Simulation summary

CaCdCl₄ (C2/m) by r2SCAN+D3(BJ) -> electron effective mass 0.50 mₑ
r-BN (R3m), sheet, 4 layers by rev-vdW-DF2 -> electron effective mass 0.50 mₑ
plumbous oxide, two-dimensional structure by GGA-PBEsol -> electron effective mass 0.46 mₑ
SnGeSeTe (P2₁/m) by rev-vdW-DF2 -> electron effective mass 0.19 mₑ
Y₃AlF₁₂ (Im-3m) by GGA-PBE -> electron effective mass 0.55 mₑ
MoSeTe (P6₃mc) by r2SCAN+rVV10 -> electron effective mass 0.55 mₑ
InGa₃P₃Sb (P1) by GGA-PBEsol -> electron effective mass 0.07 mₑ
Hf₂PbSiO₈ (I-4m2) by mBJ -> electron effective mass 0.86 mₑ
Mo₂S₂SeTe (Pm) by PBE+D3(BJ) (remark: doubtful) -> electron effective mass 0.89 mₑ
Zr₃Si₃N₈ (Pm) by r²SCAN (remark: doubtful) -> electron effective mass 0.98 mₑ
ZrMo2O8 (P-3m1) by r2SCAN+D3(BJ) -> electron effective mass 0.85 mₑ
bismuthinite (bismuth trisulfide) (Pnma), two-dimensional structure, 1-layer-thick film by LDA -> electron effective mass 0.28 mₑ
WMoSe₃Te (Pmn2₁) by optB88-vdW (remark: doubtful) -> electron effective mass 0.48 mₑ
InGaSSe (R3m) by PBE+D4 -> electron effective mass 0.13 mₑ
tetralithium silicate (Cmcm) by LDA -> electron effective mass 0.65 mₑ
CsKAgInCl₆ (F-43m) by r2SCAN+D3(BJ) -> electron effective mass 0.30 mₑ
Al₆As₂PSb₃ (P31m) by GGA-PBE (remark: doubtful: the gap is so narrow that the bands may be inverted) -> electron effective mass 0.11 mₑ
BiSbTe₃ (P2/m), two-dimensional structure, 1-layer-thick film by PBE+D3 -> electron effective mass 0.10 mₑ
lithium metatantalate (C2/m) by GGA-PBE -> electron effective mass 1.28 mₑ
3R-molybdenum(IV) selenide by LDA -> electron effective mass 0.64 mₑ [observed: MoSe2 (1H monolayer, P63/mmc): electron mass = 0.8 m_e (monolayer, temperature dependence of Shubnikov-de Haas oscillation amplitude)]
BaSrTiZrO₆ (Pmmm) by GGA-PBEsol -> electron effective mass 0.58 mₑ
Li₄SrN₂ (I4₁/amd) by WC -> electron effective mass 0.25 mₑ
Bi3AsSb4Se6Te6 (Pm) by PBE+D3(BJ) (remark: doubtful: the gap is so narrow that the bands may be inverted) -> electron effective mass 0.16 mₑ
Ge₃Sn₂SiN₈ (R-3m) by GGA-PBE -> electron effective mass 0.15 mₑ